First-principles data

HSE06@PBE gives the (100) surface of Cd3SSeTe in Imm2 (8.9 Å film) a calculated band gap E$_{g}$ of 1.82 eV.

revPBE predicts that AlIn3N4 in Pm-3m has a calculated band gap E$_{g}$ of 0.62 eV.

Experimentally, bulk Cs2SnCl6 (cubic vacancy-ordered perovskite, Fm-3m) has an optical gap of 4.4 eV (powder, optical absorption). PBEsol gives the (110) surface of vacancy-ordered double perovskite Cs2SnCl6 in Fm-3m (3.7 Å film) a calculated band gap E$_{g}$ of 3.14 eV.

HSE06@PBE predicts that a sheet of SnPS3 in R-3 (1 layer) has a calculated band gap E$_{g}$ of 2.34 eV.

HSEsol predicts that the (11$\bar{2}$0) surface of trigonal InGaAlAs$_{3}$ (indium gallium aluminum arsenide) in P3m1, No. 156 (4.1 Å slab) has a calculated band gap E$_{g}$ of 2.31 eV.

Measurements on bulk AlN (wurtzite, P63mc) find a band gap of 6.2 eV (298 K). HSE06 gives the (10-10) surface of wurtzite AlN in P63mc (10.8 Å film) a calculated band gap E$_{g}$ of 3.86 eV.

PBEsol predicts that orthorhombic IrNiGeSi in Pmc2$_{1}$, No. 26 has a calculated band gap E$_{g}$ of 0.00 eV.

When HfS2 (P-3m1) is measured, the band gap is 1.99 eV (1T, CdI2-type, 300 K, optical absorption). LAK predicts that 1T-hafnium disulfide in P$\bar{3}$m1, No. 164 has a calculated band gap E$_{g}$ of 1.41 eV.

r2SCAN gives the (100) surface of orthorhombic In$_{2}$NAs in Pmn2$_{1}$, No. 31 (3.9 Å slab) a calculated band gap E$_{g}$ of 1.80 eV.

LDA predicts that a sheet of orthorhombic WMoTe$_{4}$ (tungsten molybdenum telluride) in Pmmn, No. 59 (layer count 1) has a calculated band gap E$_{g}$ of 1.08 eV.

r2SCAN+D4 gives orthorhombic Ga$_{2}$AlAs$_{3}$ (gallium aluminum arsenide) in Imm2, No. 44 a calculated band gap E$_{g}$ of 1.45 eV.

When bulk SnTe (NaCl type, Fm-3m) is measured, the band gap is 0.18 eV (at L). LDA predicts that the (001) surface of rock-salt SnTe in Fm-3m (9.4 Å film) has a calculated band gap E$_{g}$ of 0.17 eV.

vdW-DF gives tetragonal KRbLa$_{2}$Sn$_{4}$O$_{12}$ in I4/mmm, No. 139 a calculated band gap E$_{g}$ of 0.93 eV.

PBE gives Sc2AlIn3N6 in Cm a calculated band gap E$_{g}$ of 1.31 eV.

PBE gives the (11$\bar{2}$0) surface of trigonal HfMoCN in P3m1, No. 156 (4.5 Å slab) a calculated band gap E$_{g}$ of 0.00 eV.

In the lab, bulk Ga2O3 (β, C2/m) shows a band gap of 5.0 eV. PBE gives the (11$\bar{2}$0) surface of rhombohedral gallium oxide in R$\bar{3}$, No. 148 (7.6 Å slab) a calculated band gap E$_{g}$ of 2.06 eV.

HSE06 gives MgAgAs-type ScAuSn a calculated band gap E$_{g}$ of 0.32 eV.

r2SCAN0+D4 gives the (100) surface of tetragonal K$_{2}$Na$_{3}$Cl$_{5}$ (potassium sodium chloride) in I4/mmm, No. 139 (4.2 Å slab) a calculated band gap E$_{g}$ of 6.99 eV.

Measurements on In0.5Ga0.5N (alloy, wurtzite, P63mc) find a band gap of 1.75 eV (film, 295 K, optical absorption). PBEsol gives the (010) surface of monoclinic InGaN$_{2}$ (indium gallium nitride) in Cm, No. 8 (15.1 Å slab) a calculated band gap E$_{g}$ of 0.78 eV.

PBEsol predicts that orthorhombic TaZrNb$_{2}$W$_{2}$ intermetallic in Pmma, No. 51 has a calculated band gap E$_{g}$ of 0.00 eV.

In experiments on bulk LaNiSi (I41md), the band gap is 0 eV (a metal, no gap). LDA gives the (110) surface of tetragonal LaNiSi (lanthanum nickel silicide) in I4$_{1}$md, No. 109 (4.4 Å slab) a calculated band gap E$_{g}$ of 0.00 eV.

SCAN predicts that GaAlSb2 in R3m has a calculated band gap E$_{g}$ of 0.38 eV.

HSE06@PBE predicts that orthorhombic Ge$_{2}$Si in Imma, No. 74 has a calculated band gap E$_{g}$ of 0.98 eV.

optB88-vdW gives trigonal TiTaC (titanium tantalum carbide) in P3m1, No. 156 a calculated band gap E$_{g}$ of 0.00 eV.

LDA gives a (100)-oriented AgAs$_2$CuS$_2$ surface in Pmn2$_1$ (t$_{film}$ = 3.9 Å) a calculated band gap E$_{g}$ of 0.27 eV.

B3LYP predicts that Sn4S6TeSe in R3m has a calculated band gap E$_{g}$ of 1.22 eV.

Measurements on GaTe (P63/mmc) find a smallest direct gap of 1.45 eV (film, optical transmission). PBE+D3(BJ) predicts that a sheet of hexagonal gallium telluride in P6$_{3}$/mmc, No. 194 (3 monolayers) has a calculated band gap E$_{g}$ of 0.52 eV.

HSE06 gives a (11-20) film of germanium telluride (t ≈ 8 Å, outermost Ge atoms replaced with Cd) a calculated band gap E$_{g}$ of 1.07 eV.

Experimentally, PbWO4 (I41/a) has a band gap of 3.9 eV (scheelite). GW (G₀W₀@PBEsol) predicts that scheelite-type lead tungstate in I4$_{1}$/a, No. 88 has a calculated band gap E$_{g}$ of 4.70 eV.

PBE gives Sc4FeCo3Rh4 in P2/m a calculated band gap E$_{g}$ of 0.00 eV.

HSE06 predicts that the (110) surface of TiSnS4 in Imma (5.0 Å film) has a calculated band gap E$_{g}$ of 1.58 eV.

r2SCAN gives the (100) surface of orthorhombic Si$_{5}$CGe$_{4}$ in Imm2, No. 44 (7.5 Å slab) (remark: doubtful: so small a gap may close between the k-points) a calculated band gap E$_{g}$ of 0.07 eV.